Calculated properties

Calculations on SiGe in Imm2, orthorhombic with HSE06@PBE yield a calculated minimum vertical band gap of 1.010 eV.
With DFT-PBEsol, we obtain for the (110) surface of orthorhombic tridymite (SiO2) in C2221 (4.4 Å film) a calculated minimum vertical band gap of 5.308 eV. Measurements on bulk SiO2 (P42/mnm) find an optical gap of 8.75 eV (single crystal, 290 K, optical absorption threshold).
With PBE+D4, we obtain for Ga2RbCsS4 in C2, monoclinic a calculated minimum vertical band gap of 2.845 eV.
Calculations on a sheet of 2H-WTe2 in P63/mmc (4 layers) with HSE06@PBE (remark: doubtful: the step to a band edge, which was taken from another method's bands, may not hold here) yield a calculated minimum vertical band gap of 1.467 eV.
With DFT-PBEsol, we obtain for the (11-20) surface of Ga2AsSb in R3m (8.3 Å film) a calculated minimum vertical band gap of 1.026 eV. In experiments on bulk GaAs0.5Sb0.5 (alloy, F-43m), the band gap is 0.81 eV.
With hybrid DFT (HSE06), we obtain for Ga2BAs3 in Imm2, orthorhombic a calculated minimum vertical band gap of 1.379 eV.
Calculations on SnSi2Ge3(100) surface in I-4m2, tetragonal (8.2 Å slab, dangling bonds saturated with H) with DFT (LDA) yield a calculated minimum vertical band gap of 0.915 eV.
With HSE06@PBE, we obtain for a (111)-oriented surface of frankdicksonite (barium difluoride) (slab thickness = 18.0 Å) a calculated minimum vertical band gap of 8.096 eV. As measured, bulk BaF2 (fluorite, Fm-3m) has a smallest direct gap of 11.0 eV (single crystal, Γ15-Γ1 interband transition, above exciton peak, reflection spectra).
Calculations on Bi2Mg2Ca(0001) surface in P-3m1, trigonal (slab thickness = 7.6 Å) with DFT (r2SCAN) yield a calculated minimum vertical band gap of 1.251 eV.
Calculations on AlBN2(11-20) surface in P3m1, trigonal (slab thickness = 7.1 Å) with HSEsol yield a calculated minimum vertical band gap of 3.712 eV.
Calculations on Bi3SbTe6 in Cm with PBEsol+D3 yield a calculated minimum vertical band gap of 0.161 eV.
Calculations on InGaSb2(11-20) surface in P3m1, trigonal (slab thickness = 9.1 Å) with HSEsol yield a calculated minimum vertical band gap of 1.506 eV. Measurements on bulk Ga0.5In0.5Sb (alloy, F-43m) find a band gap of 0.34 eV.